Cd5SSeTe3 (Pm) by DFT (PBEsol) → formation energy -0.4 eV/atom
O4TiV (Pmma) by DFT-LDA (remark: doubtful: it includes the strain energy of another functional's geometry) → formation energy -3.1 eV/atom
GeNi3RuSi (Pm) by optB88-vdW → density of states within about 0.4 eV of the Fermi level 0.640 states/eV per atom
AsN2U2 (P-3m1) by DFT-LDA → density of states within about 0.2 eV of the Fermi level 1.878 states/eV per atom, spin polarisation near the Fermi level 27.86 %, largest spin moment on one atom 0.428 μB [measured: ordered moment = 1.6 μB (for U, 4 K, neutron diffraction)]
NdNi2P2 (I4/mmm) by DFT (PBEsol) → density of states within about 0.2 eV of the Fermi level 1.266 states/eV per atom, spin polarisation near the Fermi level 70.68 %, largest spin moment on one atom 2.921 μB
Ir2NiPd (R-3m), (11-20) face, 5.4 Å thick layer by DFT (PBEsol) → surface energy 2.8 J/m2
LaAu2ZnAl2 (C2/m), Cd substituting for Au, 1 in 8 by GAM (remark: doubtful: it includes the strain energy of another functional's geometry) → substitution energy 0.9 eV
La3Pt2Si4 (C2/m), neutral interstitial Si, 27-atom simulation cell by DFT (r2SCAN) → density of states within about 0.4 eV of the Fermi level 0.502 states/eV per atom